First-principles data

formula & space group & system & functional & remark & result & expt. \\
\hline
Sc₃Ga₂Al₃As₈ & Cmm2 & - & GGA-PBEsol & - & enthalpy of formation -0.49 eV atom⁻¹ & - \\
YCuTe₂ & P3̄m1 & - & B1WC & - & calculated min. direct gap 1.509 eV & - \\
CoPtNiSi₃ & Pmm2 & under uniaxial strain of -3.6% in the [100] direction, other dimensions fixed & DFT-LDA & - & density of states N(E) averaged over approximately E_F ± 0.2 eV 0.532 states/eV per atom & - \\
CH₄N₂O & P2₁2₁2 & at 1 GPa & HISS & - & calculated min. direct gap 7.990 eV; directional harmonic mean hole mass ⟨1/m_h*⟩⁻¹ 3.234 mₑ & - \\
Hg₅ZnSe₅Te & P3 & (0001) biaxial strain, ε = +1% & r²SCAN & - & calculated band-gap energy 0.00 eV & - \\
La₃FeO₆ & Cmc2₁ & spin-unpolarized & GGA-PBEsol & - & energy relative to the ferromagnetically initialized state 1877 meV per Fe atom & - \\
CoNiPt₂ & P6̄m2 & - & DFT-LDA & - & density of states N(E) averaged over approximately E_F ± 0.2 eV 1.328 states/eV per atom; spin polarization near E_F -69.57 %; maximum spin magnetic moment on a single atom 1.874 μ_B & - \\
MnB₄ & Immm & (001) biaxial strain, ε = +1% & GGA-PBEsol & - & volume 7.3 A^3/atom & unstrained MnB4 (C2/m): volume 7.33 Å³/atom (diffraction) \\
LaSb₂ & P4/nmm & - & PET-OMat-S (machine-learned potential) & - & volume 30.6 A^3/atom & - \\
C20H10N4S2 & P-1 & at 2 GPa & B3LYP & - & calculated band-gap energy 1.39 eV & - \\
FePt₅ & Cmmm & spin-unpolarized & GGA-PBEsol & - & lattice parameter along the a axis 3.839 Å; b-axis length 11.57 Å; unit-cell parameter c 3.850 Å; volumetric mass density 20.03 g/cc; average nearest-neighbor distance ⟨d_NN⟩ 2.680 Å & - \\
C₁₈H₈N₄O₂ & C2/m & -2% strain applied along the [100] axis & HSE06+D3(BJ) & doubtful & effective mass of electrons 2.35 mₑ & - \\
gamma-TiAl & P4/mmm & +1% strain applied along the [001] axis & SCAN+rVV10 & - & volume 16.0 A^3/atom & - \\
CuFeBr₂I₂ & C2 & - & HSE & - & calculated band-gap energy 2.03 eV & - \\
Pb₂BiI & R3̄m & - & r²SCAN & - & bulk modulus B_0 31 GPa & - \\
SrBi₂S₄ & R3̄m & - & DFT-LDA & - & effective mass of electrons 0.23 mₑ & - \\